Formula  Symmetry  Method  Remark  Magnetic moment [μB per atom]  experimental value
Ni₂Ti₄O  No. 227  vdW-DF2  in its own antiferromagnetic order  0.00  -
CdCl2-type FeCl₂  -  r2SCAN0  in its own antiferromagnetic order  0.00  saturation moment per atom 1.467 μB (single crystal, in a saturating field, 4.2 K, saturation magnetisation above the metamagnetic transition)
monoclinic CuF₂  No. 14  vdW-DF-cx  in its own antiferromagnetic order  0.00  -
CrB  No. 63  DFT-PBEsol  -  0.00  -
MnCoNiLi₃O₆  No. 5  r2SCANh  in its own antiferromagnetic order  0.00  -
scheelite-type WEuO₄  -  r2SCAN0  -  1.17  -
full-Heusler SnMnCo₂  -  revPBE+D3  -  1.25  saturation moment per atom 1.27 μB
Al₂Gd  No. 227  DFT-HSE06  -  2.46  saturation moment per atom 2.32 μB (C15)
spinel CuRh2S4  Fd-3m  optB86b-vdW  -  0.00  -
spinel Fe₂MnO₄  -  rVV10  -  0.71  saturation moment per atom 0.714 μB (spinel, 0 K)
Mn₃Sm₂Sb₄S₁₂  No. 12  BEEF-vdW  in its own antiferromagnetic order; 4f moments left out  0.00  -
chalcopyrite AgFeSe2  I-42d  HSE06+D3  in its own antiferromagnetic order  0.00  -
B2 IrZr  -  DFT-HSE06  -  0.17  -
orthorhombic EuF₃  -  r2SCAN+D3  -  1.50  -
C15 LaRh2  Fd-3m  vdW-DF-cx  -  0.00  -
C15 HfCo2  Fd-3m  optB86b-vdW  -  0.23  -
CoP  Pnma  DFT-r2SCAN  -  0.14  -
Ru₂Gd  No. 194  DFT-r2SCAN  -  2.07  saturation moment per atom 2.1 μB (MgZn2 type, 0 K)
Cu2Sb-type Mn₂Sb  -  RPBE  -  0.40  saturation moment per atom 0.553 μB (polycrystal, SQUID magnetometry)
MnV2O4  Fd-3m  DFT (LDA)  -  0.43  saturation moment per atom 0.293 μB (spinel)
C14 TiCr2  P63/mmc  optB88-vdW  -  0.00  -
orthorhombic CuGeO3  Pmma  PBE0  in its own antiferromagnetic order  0.00  -
Heusler GaMnRu₂  -  BEEF-vdW  in its own antiferromagnetic order  0.00  -
fcc Ca  Fm-3m  DFT-r2SCAN  -  0.00  -
HfAu2  I4/mmm  vdW-DF-cx  -  0.00  -
B2 RhY  No. 221  revTPSS  -  0.00  -
LuCo3  R-3m  MS2  in its own antiferromagnetic order  0.00  -
bcc Mo  -  r2SCAN+rVV10  -  0.00  -
magnetoplumbite (Fe₁₂PbO₁₉)  -  DFT (LDA)  -  0.05  saturation moment per atom 0.581 μB (M-type hexagonal ferrite (magnetoplumbite), 0 K)
Heusler GaFeCo₂  -  optB88-vdW  -  1.25  saturation moment per atom 1.29 μB (at 4.2 or 5 K)
Cr2N  P-31m  AM05  -  0.00  -
GaV4S8  F-43m  optB88-vdW  -  0.38  saturation moment per atom 0.062 μB